First-principles data

| crystal | symmetry | system | method | calculated band gap [eV] | lab value |
|---|---|---|---|---|---|
| ZrTiSiGe | Pm | +1.6% uniaxial strain along [010] | DFT-PBEsol | 0.00 | - |
| CdSn2GeO4 | No. 8 | - | GW (G0W0@PBE) | 1.60 | - |
| SnWO5 | No. 9 | -3% strain applied along the [010] axis | TPSS | 1.58 | - |
| YBaCuFeO5 | No. 99 | (001) plane strained biaxially by -1.5% | DFT (LDA) | 0.00 | - |
| NbWO4 | No. 65 | (001) plane strained biaxially by +3.6% | DFT-PBE | 0.00 | - |
| D023 ZrAl3 | - | 8 GPa | DFT-PBE | 0.00 | ZrAl3 (tetragonal, I4/mmm) at ambient pressure: band gap 0 eV (a metal, no gap) |
| 2H-YCuO2 | No. 194 | - | DFT-HSE06 | 4.06 | YCuO2 (phase not stated): optical gap 3.5 eV |
| Cs2PtCl3I3 | No. 160 | - | GW (G0W0@PBE) | 3.13 | - |
| Ni2GeSi | No. 4 | (001) plane strained biaxially by +1% | DFT-PBE | 0.00 | - |
| Sc2InN3 | No. 139 | (001) in-plane biaxial strain of -1.5%, no out-of-plane cell relaxation | HSE03 | 1.32 | - |
| TlAlAs2 | No. 123 | 3 GPa | PBE+D3(BJ) | 0.00 | - |
| CuAlTe2 | No. 156 | (0001) plane strained biaxially by -0.5% | DFT (LDA) | 0.00 | unstrained CuAlTe2 (I-42d): band gap 2.06 eV (approximate) |
| GeBi2Te4 | - | isolated sheet, uniaxial strain of -1.6% in the sheet plane, transverse to the shortest primitive vector | PW91 | 1.05 | - |
| SnSi5C6 | No. 156 | (0001) in-plane biaxial strain of -2.4%, no out-of-plane cell relaxation | HSE06@PBE | 1.35 | - |
| CsRbSn2Br6 | No. 123 | - | DFT-HSE06 | 1.20 | - |
| TiHf3O8 | No. 12 | - | PBE0 | 4.82 | - |
| In2SeS | No. 187 | - | GW (G0W0@PBE) | 1.19 | - |
| Zn2SSe | No. 156 | - | DFT-HSE06 | 2.46 | - |
| SnGeSi2O8 | P2/m | +2% uniaxial strain along [010] | DFT-PBE | 1.99 | - |
| Ba3ZrTi2O9 | P4mm | at 20 GPa | DFT-r2SCAN | 2.39 | - |
| Y4AsO4Cl | No. 10 | -0.5% strain applied along the [010] axis | PW91 | 0.92 | - |
| Al2PAs | R3m | +0.5% biaxial strain in the (0001) plane | DFT-PBEsol | 1.29 | - |
| SnO2 | No. 137 | - | DFT-HSE06 | 2.44 | SnO2 (P42/mnm): band gap 3.5 eV (approximate) |
| Ga-II | No. 220 | -1.5% strain applied along the [110] axis | DFT (LDA) | 0.00 | unstrained Ga (Cmce): band gap 0 eV (a metal, no gap) |
| CdZnSSe | P3m1 | -1.2% biaxial strain in the (0001) plane | HSE06@PBE | 2.01 | Cd0.5Zn0.5S0.5Se0.5 (wurtzite, P63mc): band gap 2.45 eV (film, 300 K, optical transmission) |
| hexagonal La2O3 | P-3m1 | -1.6% biaxial strain in the (0001) plane | GW (G0W0@PBE) | 5.79 | unstrained La2O3 (P-3m1): band gap 5.7 eV |
| ZrSiC2 | No. 186 | - | HSE06@PBE | 1.61 | - |
| rock-salt NaH | - | - | GW (G0W0@PBE) | 6.07 | - |
| Sc2PBr3 | P4/mmm | - | DFT-PBE | 0.00 | - |
| NaLi3H8N4 | I-4 | - | HSE06@PBE | 4.13 | - |
| cubic K2TeCl6 | Fm-3m | - | revPBE | 2.48 | - |
| Ga4PBi2Sb | No. 121 | - | HSE03 | 0.00 | - |